Calculations on a Se atom occupying an As lattice site (site 1 of 2) in orthorhombic ordered YAs0.75Sb0.25 (Cmmm) (site fraction 1/12) with DFT-HSE06 yield a density of states within about 0.4 eV of the Fermi level of 0.103 states/eV per atom.
With DFT-PBEsol, we obtain for a neutral vacancy on the Sn sublattice in tetragonal In10Sn4Bi (I4/m) (supercell size: 30 atoms) (remark: doubtful) a density of states within about 0.4 eV of the Fermi level of 0.409 states/eV per atom.
With DFT-HSE06, we obtain for a (100)-oriented tetragonal Cs2NbCl4I2 surface (I4/mmm) (15.4 Å thick) a calculated band gap of 0.00 eV.
With SOGGA, we obtain for a (001) film of MgYPd (about 13 Å thick (on the ordered crystal's own axes), with Lu for the outermost Y) a work function of 3.24 eV.
Calculations on a neutral Zn antisite on the Y site in trigonal Mg3Y3AgZn2 (P31m) (supercell size: 27 atoms) with DFT-HSE06 yield a density of states within about 0.4 eV of the Fermi level of 0.587 states/eV per atom.
With N12, we obtain for tetragonal LaZr2Ga2 (I4/mmm) a density of states within about 0.4 eV of the Fermi level of 1.189 states/eV per atom.
Calculations on a (100)-oriented orthorhombic V3C surface (Pmmn) (10.4 Å thick) with r2SCAN+D3(BJ) yield a surface energy of 3.37 J/m2.
With TM, we obtain for a neutral vacancy on the Ni sublattice (5-fold site) in tetragonal Ni2HfGe2 (P4/nmm) (supercell size: 40 atoms) a density of states within about 0.4 eV of the Fermi level of 0.514 states/eV per atom.
Calculations on the (010) surface of Ba4TeI4 (C2/m) (9.7 Å film) with WC yield a work function of 1.67 eV.
With HSE12, we obtain for a neutral vacancy on the O sublattice (site 1 of 3) in monoclinic FeTeO3F (P21/c) (supercell size: 48 atoms) (remark: not the ground state; doubtful) a calculated widest gap near the Fermi level of 1.485 eV.
Calculations on a (11-20)-oriented rhombohedral FePt2Au surface (R-3m) (8.3 Å thick) with HSE12s yield a calculated band gap of 0.00 eV.
Calculations on a sheet of MnV2S6 (C2/m) (1 layer) with rVV10 (remark: doubtful) yield a cleavage energy of 0.45 J/m2.
Calculations on Pt2AgB (R3m) with DFT-PBEsol yield a volume of 14.0 Å³/atom.
Calculations on cubic Ir8Al7Co (Fd-3m) (two solute atoms far from each other) with DFT (LDA) yield a density of states within about 0.4 eV of the Fermi level of 0.456 states/eV per atom, a spin polarisation near the Fermi level of -35.28 %, a net spin moment of the cell of 4.797 μB and a largest spin moment on one atom of 1.629 μB.
Calculations on a (10-10)-oriented rhombohedral Ta2NbP3 surface (R32) (4.9 Å thick) with DFT-HSE06 yield a work function of 4.37 eV.
With r2SCAN+SOC, we obtain for cubic UGe3 (Pm-3m) a density of states within about 0.2 eV of the Fermi level of 1.045 states/eV per atom and a mean Fermi velocity of 2.693 10⁵ m/s.
With DFT-r2SCAN, we obtain for a Sb atom occupying a Ge lattice site (next to 3 Ge and 1 Sn) in monoclinic ordered Sn0.6Ge0.4 (Cm) (site fraction 1/12) a lattice constant a of 14.66 Å, a lattice constant b of 4.449 Å, a lattice constant c of 10.80 Å, a mean distance from the doped site to its 4 nearest neighbours of 2.765 Å and a change in volume per atom of 2.200 %.
Calculations on cubic AgVO3 (Im-3) with PET-MAD-S 1.6 (machine-learned potential) yield a volume of 10.3 Å³/atom. Measurements on AgVO3 (C2/c) find a volume of 14.08 Å³/atom (diffraction).
Calculations on a neutral vacancy on the Te sublattice (site 1 of 4) in trigonal Sn4S3SeTe4 (P3m1) (36-atom host supercell, chemical potentials taken from the elemental phases) with rVV10 (remark: doubtful: the cells may differ in a second way, such as a distortion that only some of them made, so their differences needn't come from the stated change) yield a formation energy of -0.85 eV.
With HISS, we obtain for a (101)-oriented tetragonal PdFeOTe surface (P4/nmm) (3.5 Å thick) a calculated band gap of 0.00 eV.
With PET-MAD-S 1.6 (machine-learned potential), we obtain for a neutral B interstitial defect in orthorhombic SrCu (Pnma) (32-atom simulation cell, Cu-rich chemical potentials) a formation energy of 0.93 eV.
Calculations on orthorhombic CoNi3In12 (Amm2) with DFT-r2SCAN (remark: doubtful: the average over energy may be far from the value at the Fermi level itself, and can even change the other way) yield a density of states within about 0.4 eV of the Fermi level of 0.462 states/eV per atom.
With DFT-PBEsol, we obtain for a neutral vacancy on the Zn sublattice (site 3 of 3) in trigonal ordered Mg0.5Zn0.5Se (P3m1) (36-atom host supercell, chemical potentials taken from the elemental phases) (remark: doubtful) a formation energy of 3.70 eV.
Calculations on the (110) surface of Hf2TaAu (P4/mmm) (9.5 Å film) with DFT-r2SCAN yield a surface energy of 1.94 J/m2.